In the lab, C12H24MnN6O2S4 (P21/c) at ambient pressure shows a volume of 10.80 Å³/atom (200 K, diffraction).
Q: What does r2SCAN+rVV10 give for C12H24MnN6O2S4 (P21/c) (at 4 GPa)?
A: The atomic volume is 8.7 Å^3/atom.

Task: estimate the MACE-MPA-0 (machine-learned potential) result for Fe2BiSbO8 (Immm).
Answer: atomic volume 12.1 Å^3/atom

Task: estimate the DFT-PBEsol result for Ta2VFe3 (R-3m) (+1.5% biaxial strain in the (0001) plane).
Answer: atomic volume 13.1 Å^3/atom

Q: What does DFT-HSE06 give for NpMn2Ge2 (I4/mmm) (remark: not the ground state; doubtful)?
A: The atomic volume is 19.6 Å^3/atom.

Task: estimate the DFT-HSE06 result for BaHfAsPO8 (Cm) (+0.8% biaxial strain in the (100) plane).
Answer: atomic volume 15.7 Å^3/atom

Q: What does DFT-PBEsol give for Ca6SiGeO2 (P4/mmm)?
A: The atomic volume is 20.3 Å^3/atom.

Task: estimate the DFT-r2SCAN result for BaPbGa4O8 (Pm).
Answer: atomic volume 15.6 Å^3/atom

Task: estimate the DFT-PBEsol result for Ti3Cr2C2N3 (R3m).
Answer: atomic volume 9.1 Å^3/atom

Task: estimate the PET-MAD-S 1.6 (machine-learned potential) result for Ca3Ga4Si2 (C2/m) (+1% uniaxial strain along [100]).
Answer: atomic volume 21.9 Å^3/atom

Task: estimate the rev-vdW-DF2 result for In2S2Te (R3m) (-2.25% uniaxial strain along [0001]).
Answer: atomic volume 24.9 Å^3/atom

Q: What does DFT-r2SCAN give for BaNa2GeSSe3 (Cmc21)?
A: The atomic volume is 26.9 Å^3/atom.

Task: estimate the DFT-HSE06 result for In2SnGeGa2Se6 (Amm2).
Answer: atomic volume 23.8 Å^3/atom

Task: estimate the PET-OMat-S (machine-learned potential) result for RuCo2Ni (Cm).
Answer: atomic volume 11.6 Å^3/atom

Task: estimate the HSEsol result for Ti4CoCu8Al3 (P4/mmm) (at 8 GPa) (remark: doubtful: the cell isn't fully relaxed).
Answer: atomic volume 12.6 Å^3/atom

Task: estimate the DFT-r2SCAN result for La3Cu2Sn4 (C2/m) (-2% biaxial strain in the (100) plane).
Answer: atomic volume 26.1 Å^3/atom

Task: estimate the MACE-MPA-0 (machine-learned potential) result for B5PAs3Sb (R3m) (-1% biaxial strain in the (0001) plane).
Answer: atomic volume 14.1 Å^3/atom